Computed values

## tetragonal ZrHfGe2O8 (space group I-4m2)
HSE06@PBE results
theoretical E_g: 6.20 eV

## rhombohedral CdPbF4 (space group R-3m)
SevenNet-0 (machine-learned potential) results
E_form: -2.24 eV atom⁻¹

## monoclinic CSnO4 (space group C2)
SevenNet-0 (machine-learned potential) results
E_form: -1.08 eV atom⁻¹

## orthorhombic AgLiF2 (space group Pmn2_1)
DFT-PBE results
theoretical E_g: 1.25 eV

## trigonal SnMgO2 (space group P3m1)
DFT (LDA) results
remark: doubtful: it includes the strain energy of another functional's geometry
E_form: -1.79 eV atom⁻¹

## rhombohedral ZrSi2N4 (space group R3m), (0001)-plane biaxial strain: +3.6%
DFT-PBEsol results
strain-induced change in total energy: 23.91 meV atom⁻¹
mean in-plane stress σ_∥ (positive = tensile): 9.552 GPa

## HFeSe2 (space group Pnnm)
MACE-MPA-0 (machine-learned potential) results
volume per atom: 14.4 Å^3/atom

## V2FeAu (space group P4/mmm), at 4 GPa
DFT-PBEsol results
length of lattice vector a: 3.110 Å
lattice constant c: 5.426 Å
mass density: 11.22 g/cm3
mean nearest-neighbour (NN) spacing: 2.429 Å
shortest bond length from Fe to its first coordination sphere: 2.474 Å
longest Fe bond length in the first coordination shell: 2.713 Å

## cubic tetrairon mononitride (Fe4N) (space group Pm-3m), moments aligned ferromagnetically
PW91 results
net magnetization: 2.03 μ_B/atom
observed: Fe4N (cubic, Pm-3m): saturation moment per atom = 1.78 μB (low temperature)

## tetragonal lead zirconate titanate 50/50 (Pb2ZrTiO6) (space group P4mm)
MACE-MPA-0 (machine-learned potential) results
volume per atom: 14.3 Å^3/atom

## monoclinic Nb2Ta2As4SbP3 (space group Cm)
DFT-PBEsol results
length of lattice vector a: 9.268 Å
unit cell dimension b: 3.350 Å
lattice constant c: 13.65 Å
mass density: 8.391 g/cm3
mean nearest-neighbour (NN) spacing: 2.569 Å
conventional unit-cell parameter β: 97.50 °

## trigonal ordered Ge0.875Sn0.125 (space group P3m1), (0001)-plane biaxial strain: +3%
DFT (LDA) results
strain-induced change in total energy: 18.71 meV atom⁻¹
mean in-plane stress σ_∥ (positive = tensile): 4.109 GPa

## cubic Al3Co (space group Pm-3m), +3% strain along [111], no Poisson relaxation
DFT-PBEsol results
lowest ω_opt(Γ) (< 0 if imaginary): 100.7 cm^-1

## trigonal NbRuP2 (space group P3m1), at 6 GPa
DFT-PBE results
length of lattice vector a: 3.983 Å
lattice constant c: 4.991 Å
mass density: 6.197 g/cm3
mean nearest-neighbour (NN) spacing: 2.369 Å

## cubic Rh2CuSe4 (space group Fd-3m), (001)-plane biaxial strain: +1.6%
DFT-r2SCAN results
theoretical E_g: 0.00 eV
observed: unstrained Rh2CuSe4 (Fd-3m): band gap = 0 eV (a metal, no gap)

## hexagonal Rb5SeCl3 (space group P-62m), lattice parameters set to K5SeCl3 values
HSE06@PBE results
theoretical min. direct gap: 1.651 eV

## Cd8S7Se (space group P3m1), +4.5% uniaxial strain along [1-100]
DFT (LDA) results
length of lattice vector a: 4.218 Å
lattice constant c: 26.45 Å
mass density: 5.071 g/cm3
mean nearest-neighbour (NN) spacing: 2.510 Å
shortest bond length from S to its first coordination sphere: 2.497 Å
longest S bond length in the first coordination shell: 2.525 Å

## monoclinic Cu7MgO8 (space group Pm)
MACE-MPA-0 (machine-learned potential) results
modulus of rigidity (Hill average): 16.35 GPa
VRH-averaged elastic modulus E: 46.87 GPa
Poisson's ratio (Voigt–Reuss–Hill average): 0.433
longitudinal sound velocity v_l (polycrystalline): 5.108 km s⁻¹
transverse acoustic velocity v_T in polycrystalline form: 1.755 km s⁻¹
Debye characteristic temperature from elastic data: 261.9 K

## orthorhombic Al2Ga2InSb5 (space group Imm2), (100)-plane biaxial strain: +1%
DFT-PBEsol results
longest Sb bond length in the first coordination shell: 2.804 Å
strain perpendicular to the (100) plane: -0.604 %

## GaIn3Se3S, ultrathin sheet
HSE06@PBE results
remark: doubtful
E_vac − E_CBM: 4.15 eV

## cubic Co3Ru4LiO12 (space group Im-3)
PBE+U results
net magnetization: 0.01 μ_B/atom

## trigonal Ta2ZrC3 (space group P-3m1), (0001)-plane biaxial strain: +3.6%
AM05 results
theoretical E_g: 0.00 eV

## R8 germanium (space group R-3), (0001)-plane biaxial strain: +1.6%
GFN1-xTB (tight binding) results
volume per atom: 22.9 Å^3/atom
observed: unstrained Ge (Fd-3m): volume = 22.64 Å³/atom (298 K, diffraction)

## Ca2Cl3Br (space group P3m1)
PET-MAD-S 1.6+D3(BJ) (machine-learned potential) results
elastic stiffness coefficient c44: 5.76 GPa